Simulation summary

Task: estimate the r2SCAN+rVV10 result for LiAuSe (space group #67) (spin-paired calculation).
Answer: calculated direct band gap 2.14 eV

Task: estimate the r2SCAN meta-GGA result for θ-alumina (space group #12).
Answer: calculated direct band gap 5.86 eV
Measurements on Al2O3 (hR10, R-3c) find a band gap of 8.7 eV (ceramic, >99% purity).

Q: What does HSE06 hybrid DFT give for CuAu-ordered copper aluminum diselenide?
A: The calculated direct band gap is 1.90 eV and the density is 4.72 g/cm3.
In experiments on CuAlSe2 (I-42d), the band gap is 2.72 eV (298 K, direct). In experiments on CuAlSe2 (chalcopyrite, I-42d), the density is 4.7 g/cm³.

Q: What does HSE06 hybrid DFT give for In2Th3I14 (space group #5)?
A: The calculated direct band gap is 2.88 eV.

Q: What does DFT (PBEsol) give for lanthanum iodide (space group #176)?
A: The calculated direct band gap is 2.22 eV.

Q: What does DFT (PBE) give for wurtzite lithium iodide?
A: The calculated direct band gap is 4.38 eV.
Experimentally, LiI (P63mc) has an optical gap of 6.12 eV (film, exciton spectrum).

Q: What does r2SCAN meta-GGA give for KBaFeH7 (space group P-4) (no spin)?
A: The calculated direct band gap is 1.91 eV.

Task: estimate the HSE06 hybrid DFT result for Al3BO6 (space group #4).
Answer: calculated direct band gap 7.82 eV, density 3.80 g/cm3 and decomposition energy (negative if stable) 49 meV atom⁻¹

Q: What does HSE06 hybrid DFT give for Sr(NO2)2 (space group #8)?
A: The calculated direct band gap is 4.14 eV, the density is 2.57 g/cm3 and the decomposition energy (negative if stable) is 148 meV atom⁻¹.
As measured, Sr(NO2)2 (phase not stated) has a density of 2.8 g/cm³ (298 K).

Q: What does HSE06 hybrid DFT give for Ag2Pb3Se4 (space group #166)?
A: The calculated direct band gap is 0.95 eV and the calculated band gap in the presence of spin-orbit coupling is 0.54 eV.

Task: estimate the HSE06 hybrid DFT result for Cd2(CN2)F2 (space group P2/m).
Answer: calculated direct band gap 3.17 eV

Task: estimate the r2SCANh result for copper thiophosphate (space group #215).
Answer: calculated direct band gap 1.26 eV, density 4.22 g/cm3 and decomposition energy (negative if stable) 44 meV atom⁻¹

Q: What does HSE06 hybrid DFT give for As2O5 (space group C2/c)?
A: The calculated direct band gap is 4.24 eV.

Task: estimate the HSE06 hybrid DFT result for LuHS2 (space group #11).
Answer: calculated direct band gap 2.96 eV

Task: estimate the r2SCAN meta-GGA result for sodium triborate (space group #4).
Answer: calculated direct band gap 6.03 eV

Task: estimate the HSEsol result for LiNbI2Br4 (space group #5).
Answer: calculated direct band gap 1.72 eV and density 4.30 g/cm3

Q: What does HSE06 hybrid DFT give for magnetoplumbite-type calcium hexaaluminate?
A: The calculated direct band gap is 6.43 eV, the density is 3.81 g/cm3 and the decomposition energy (negative if stable) is 9 meV atom⁻¹.
In experiments on CaAl12O19 (P63/mmc), the density is 3.79 g/cm³ (hibonite, magnetoplumbite type, theoretical density).

Task: estimate the r2SCAN+rVV10 result for silicon diiodide (space group #2).
Answer: calculated direct band gap 0.73 eV

Q: What does r2SCAN meta-GGA give for pyrite-type magnesium ditelluride?
A: The calculated direct band gap is 1.40 eV.

Q: What does HSE06 hybrid DFT give for Li6Zr2O7 (space group #15)?
A: The calculated direct band gap is 5.74 eV.

Task: estimate the HSE06 hybrid DFT result for BiCuF6 (space group #148).
Answer: calculated direct band gap 3.82 eV

Task: estimate the HSEsol result for Cs2MgHgF6 (space group #194).
Answer: calculated direct band gap 4.00 eV, calculated band gap in the presence of spin-orbit coupling 3.88 eV, density 5.90 g/cm3 and decomposition energy (negative if stable) -4 meV atom⁻¹

Q: What does HSE06 hybrid DFT give for ZnIn2SnN4 (space group #121)?
A: The calculated direct band gap is 0.80 eV.

Q: What does HSE06 hybrid DFT give for K3AuS2 (space group #72)?
A: The calculated direct band gap is 3.36 eV.

Task: estimate the r2SCANh result for NaAsTe2 (space group #9).
Answer: calculated direct band gap 1.62 eV and density 4.48 g/cm3

Q: What does HSE06 hybrid DFT give for LiSiON (space group #9)?
A: The calculated direct band gap is 6.51 eV, the density is 2.74 g/cm3 and the decomposition energy (negative if stable) is 106 meV atom⁻¹.

Task: estimate the r2SCAN+rVV10 result for Cs3TaS4 (space group #198).
Answer: calculated direct band gap 3.37 eV

Q: What does r2SCAN meta-GGA give for CsN3 (space group C2/m)?
A: The calculated direct band gap is 4.83 eV.

Task: estimate the HSE06 hybrid DFT result for TlTaF6 (space group #132).
Answer: calculated direct band gap 6.09 eV

Q: What does r2SCAN+rVV10 give for TlBiS3 (space group Pnma)?
A: The calculated direct band gap is 1.40 eV.

Task: estimate the HSE06 hybrid DFT result for NbSe2Br2 (space group #12).
Answer: calculated direct band gap 1.78 eV

Q: What does HSE06 hybrid DFT give for Cs4PdSn4 (space group #86)?
A: The calculated direct band gap is 1.21 eV.